{"formula": "cubic AuGeSb", "sg": "P213", "xc": "PET-MAD-S 1.6 (machine-learned potential)", "mean atomic volume [Å^3/atom]": 22.2}
{"formula": "trigonal CGe", "sg": "P3m1", "xc": "WC", "computed band-gap energy [eV]": 0.00}
{"formula": "orthorhombic AlSbSc2", "sg": "Cmcm", "xc": "DFT-PBEsol", "lowest zone-centre optic mode frequency (negative when imaginary) [1/cm]": 42.64}
{"formula": "rhombohedral As2P6Sc3Y5", "sg": "R-3m", "xc": "DFT-r2SCAN", "mean atomic volume [Å^3/atom]": 21.9}
{"formula": "trigonal BaO3V", "sg": "P-3m1", "lab value": "a = 5.665, c = 11.463 Å (5-layer polytype, powder, Guinier XRD)", "xc": "DFT-r2SCAN", "cell length a [Å]": 5.651, "c-axis lattice parameter [Å]": 11.35, "density [g cm⁻³]": 6.250, "mean NN distance [Å]": 2.093}
{"formula": "Mo2S3", "sg": "P21/m", "case": "+1.5% biaxial strain in the (001) plane", "xc": "DFT-PBEsol", "remark": "doubtful: the average over energy may be far from the value at the Fermi level itself, and can even change the other way", "electronic DOS in a window of about ±0.2 eV centered on the Fermi energy [states/eV per atom]": 0.417}
{"formula": "Na4SrCS", "sg": "P-6m2", "xc": "MACE-MPA-0 (machine-learned potential)", "remark": "doubtful: it relaxed to a cell whose proportions differ from the given one's by over 8%", "c11 [GPa]": 42.12, "c12 [GPa]": 41.17, "c13 [GPa]": 22.26, "c33 [GPa]": 26.78, "c44 [GPa]": -62.94}
{"formula": "monoclinic GaI2", "sg": "Cm", "xc": "r2SCAN+rVV10", "hole effective mass m_h* harmonically averaged over directions [m_0]": 1.023}
{"formula": "cubic TaTiW2", "sg": "Pm-3m", "xc": "DFT-PBEsol", "formation energy per atom [eV/atom]": 0.00}
{"formula": "monoclinic Ag2O6PV", "sg": "C2/m", "case": "+2% biaxial (100) strain at constant perpendicular cell length", "xc": "HLE17", "remark": "doubtful", "electron effective mass m* [m_0]": 5.48}
{"formula": "CrVO4-type GaPO4", "sg": "Cmcm", "lab value": "GaPO4 (P3121): band gap 7.1 eV", "xc": "DFT-HSE06", "computed band-gap energy [eV]": 5.31}
{"formula": "trigonal CoH6LiNa2", "sg": "P-3m1", "xc": "DFT-PBEsol", "compression modulus [GPa]": 21}
{"formula": "CuAl3P2Se2", "sg": "P-4m2", "xc": "PBEsol+U+SOC", "computed band-gap energy [eV]": 1.37}
{"formula": "orthorhombic Ca2GeSiSr2", "sg": "Imma", "case": "ε_biax = +1.5% in the (001) plane", "xc": "GLLB-SC", "computed band-gap energy [eV]": 1.51}
{"formula": "monoclinic Fe3Pt8", "sg": "C2/m", "xc": "DFT-r2SCAN", "electronic DOS in a window of about ±0.4 eV centered on the Fermi energy [states/eV per atom]": 0.743, "spin polarisation near the Fermi level [%]": -17.94, "G_VRH [GPa]": 80.42, "Hill Young's modulus E_H [GPa]": 216.9, "largest local magnetic moment (spin contribution) [μ_B]": 3.506, "ν_H": 0.349}
{"formula": "α-Ti", "case": "ε_biax = -0.5% in the (11-20) plane", "lab value": "unstrained Ti (P63/mmc): volume 17.66 Å³/atom (diffraction)", "xc": "GFN1-xTB (tight binding)", "mean atomic volume [Å^3/atom]": 18.2}
{"formula": "rhombohedral Ba6Mn2N6O", "sg": "R-3", "xc": "DFT-PBEsol", "remark": "without LO-TO splitting", "highest-frequency Γ mode without LO–TO splitting [1/cm]": 827}
{"formula": "monoclinic Al3Se2Te2", "sg": "C2/m", "case": "ε_biax = -0.75% in the (100) plane", "xc": "PBEsol+D4", "electronic DOS in a window of about ±0.2 eV centered on the Fermi energy [states/eV per atom]": 0.209, "strain energy E_s [meV/atom]": 0.917, "mean in-plane stress (negative in compression) [GPa]": -0.895}
{"formula": "trigonal Al3Cu3Ir2", "sg": "P3m1", "case": "ε_biax = +1% in the (0001) plane", "xc": "PET-OMAD-S (machine-learned potential)", "strain energy E_s [meV/atom]": 2.433, "mean in-plane stress (negative in compression) [GPa]": 2.928}
{"formula": "corundum-type In2S3", "case": "shear strain of +5.4% between the [11-20] and [1-100] directions", "xc": "GLLB-SC", "electron effective mass m* [m_0]": 0.12}
{"formula": "NbW2Al", "sg": "I4/mmm", "xc": "optB88-vdW", "electronic DOS in a window of about ±0.4 eV centered on the Fermi energy [states/eV per atom]": 0.889}
{"formula": "orthorhombic Al6Co5Pt", "sg": "Cmmm", "xc": "LAK", "computed band-gap energy [eV]": 0.00}
{"formula": "monoclinic Ag4Cu2OSSn2Te6", "sg": "Cm", "xc": "MACE-MPA-0 (machine-learned potential)", "remark": "without LO-TO splitting", "highest-frequency Γ mode without LO–TO splitting [1/cm]": 418}
{"formula": "tetragonal O3SrTi", "case": "ε_biax = -0.75% in the (110) plane", "xc": "DFT-PBEsol", "strain energy E_s [meV/atom]": 1.729, "mean in-plane stress (negative in compression) [GPa]": -3.054}
{"formula": "tetragonal Ga6NiSr", "sg": "P4/mmm", "xc": "MACE-MPA-0 (machine-learned potential)", "mean atomic volume [Å^3/atom]": 19.2}
{"formula": "triclinic Ga2MgSe3Te", "sg": "P1", "case": "P1 atomic arrangement with 50% mixed pairs", "xc": "mTASK", "computed band-gap energy [eV]": 3.27}
{"formula": "Pt2Ge2SSe3", "sg": "I4/mmm", "case": "at 4 GPa", "xc": "DFT-r2SCAN", "electronic DOS in a window of about ±0.2 eV centered on the Fermi energy [states/eV per atom]": 0.362}
{"formula": "monoclinic NiPd2Rh7", "sg": "C2", "case": "ε_biax = +1.6% in the (001) plane", "xc": "HISS", "computed band-gap energy [eV]": 0.00}
{"formula": "trigonal Ag2LiRbTe2", "sg": "P-3m1", "xc": "TASK", "hole effective mass m_h* harmonically averaged over directions [m_0]": 0.330}
{"formula": "Hg4SrAs2", "sg": "R-3m", "case": "-1.6% uniaxial strain along [11-20]", "xc": "DFT-r2SCAN", "cell length a [Å]": 5.054, "c-axis lattice parameter [Å]": 24.56, "density [g cm⁻³]": 9.675, "mean NN distance [Å]": 2.926, "shortest bond length from As to its first coordination sphere [Å]": 2.837, "d_max from As to its first coordination shell [Å]": 3.616}
{"formula": "monoclinic N2ScY", "sg": "C2", "xc": "DFT-r2SCAN", "shortest bond length from Y to its first coordination sphere [Å]": 2.348, "d_max from Y to its first coordination shell [Å]": 2.425}
{"formula": "CdIn4P4S", "sg": "R3m", "case": "+2% biaxial strain in the (0001) plane", "xc": "DFT-HSE06", "computed lowest direct band-gap energy E_dir [eV]": 1.214, "strain energy E_s [meV/atom]": 8.757, "mean in-plane stress (negative in compression) [GPa]": 2.675}